First-principles data

| Formula | Symmetry | System | Method | Remark | Result | observed |
|---|---|---|---|---|---|---|
| RbBa2P5O15 | Pc | on the r2SCAN structure | HISS | - | calculated energy band gap 8.14 eV | - |
| perovskite DyFeO3 | - | - | revPBE | 4f levels left out | calculated minimum direct band gap 0.71 eV | DyFeO3 (Pnma): band gap = 2.1 eV (nanostructure) |
| B32 LiIn | - | - | B3LYP | - | lattice parameter a 6.917 Å | a = 6.786 Å (NaTl type, 300 K) |
| LaCuOSe | P4/nmm | - | PBE+D3 | - | volume 17.6 A^3/atom | volume = 18.19 Å³/atom (diffraction) |
| BiO(IO3) | Pca2_1 | based on the r²SCAN-rVV10 crystal structure | G0W0@HSE06 | - | calculated energy band gap 4.23 eV | optical gap = 3.27 eV (indirect, hydrothermal photocatalyst powder, UV-vis diffuse reflectance Tauc) |
| LiGaO2 | Pna21 | - | vdW-DF-cx | - | C33 152 GPa; C44 47.9 GPa; C66 49.0 GPa | - |
| orthorhombic perovskite NdScO3 | - | - | r2SCAN+D3 | - | low-frequency dielectric constant 23.1 | static permittivity = 27 (polycrystal, 298 K) |
| Cu12Sb4S13 tetrahedrite | - | - | vdW-DF-cx | - | volume 18.5 A^3/atom | volume = 19.00 Å³/atom (295 K, diffraction) |